Computed values

formula & symmetry & system & method & remark & volume per atom [Å3/atom] & experimental value \\
\hline
Nb5Cd2 & I4/mmm & - & r2SCAN & - & 18.9 & - \\
C18H10Br2N2O4 & P21/c & at 2 gigapascals & r2SCAN+D3(BJ) & - & 9.9 & C18H10Br2N2O4 (P21/c) at ambient pressure: volume 11.87 Å³/atom (293 K, diffraction) \\
CoGe2Ni2Pd & P-6m2 & - & MS-B86bl & - & 12.4 & - \\
AuNi4Cu4In3 & P3m1 & at 3 GPa & PBEsol & - & 13.3 & - \\
Cs3H2F & Cmmm & - & HSE06 & - & 30.6 & - \\
Cl6Rb2Re & Fm-3m & - & MACE-MPA-0 (machine-learned potential) & - & 30.5 & - \\
stannite-type Cu2HgSnTe4 & - & +1.2% uniaxial deformation along [001] & PBEsol & - & 29.6 & - \\
AlB4P3Sb2 & Imm2 & - & PBEsol & - & 15.5 & - \\
Pb8S5SeTe2 & P2/m & +1.5% uniaxial deformation along [001] & SOGGA11 & - & 28.1 & - \\
Ag3Cu4Pt & Pmm2 & ε_biax = +0.75% in the (010) plane & SevenNet-0 (machine-learned potential) & - & 14.7 & - \\
In3Ni4SbSn2 & P3m1 & ε_biax = -3.6% in the (0001) plane & r2SCAN & - & 18.1 & - \\
C16H28N2O2Zn & C2 & - & HSE06+D3 & - & 8.6 & volume 8.84 Å³/atom (110 K, diffraction) \\
Rb6Bi2SC4O16 & Fd-3 & - & r2SCAN & - & 17.8 & - \\
Pd2PtTl & P4/mmm & ε_biax = -0.8% in the (001) plane & PBEsol & - & 16.2 & - \\
LaAg2GeSb & P4/nmm & - & PBEsol & - & 22.4 & - \\
B6Nb4Zr & Cmmm & - & PBEsol & - & 10.9 & - \\
AgCN & R3m & - & HSE06+D3 & doubtful: it relaxed to a cell whose proportions differ from the given one's by over 8% & 20.2 & - \\
GeSe3Sn3Te & Imma & Imma configuration, 50% heteroatomic pairs & r2SCAN & - & 27.2 & - \\
AuCr2Ni & P4/mmm & +2.4% uniaxial deformation along [110] & PET-OMat-S (machine-learned potential) & - & 13.0 & - \\
As5B3In4N2 & R3m & - & PBEsol & - & 17.0 & - \\
BMg2Pd6 & Fm-3m & +3% uniaxial deformation along [110] & r2SCAN & - & 14.7 & - \\
TiWAl10 & P312 & +0.5% biaxial strain in the (0001) plane & MACE-MPA-0 (machine-learned potential) & - & 15.5 & - \\
Ge4Ir & P3121 & - & PBEsol & - & 17.3 & - \\
VFe5S8 & Pm & -0.8% biaxial strain in the (001) plane & PBEsol & - & 14.6 & - \\
In2LuNi & Cmcm & - & AM05 & - & 19.4 & - \\
Ag6Cu3In2 & C2/m & - & r2SCAN+rVV10 & - & 16.2 & - \\
CsNaZnS2 & C2/c & - & HSE06 & - & 26.7 & - \\
InTaO4 & C2 & - & PBEsol & - & 12.1 & InTaO4 (P2/c): volume 11.98 Å³/atom (diffraction) \\
AlO3Sn & P-31m & - & vdW-DF3-opt1 & - & 13.9 & - \\
AsP3Sc2Ti6 & Amm2 & - & r2SCAN & - & 16.0 & - \\
GeTiO3 & Pm-3m & - & HSE06 & - & 11.3 & - \\
Pb4S6SeSn3 & Cm & - & PBEsol & - & 25.1 & - \\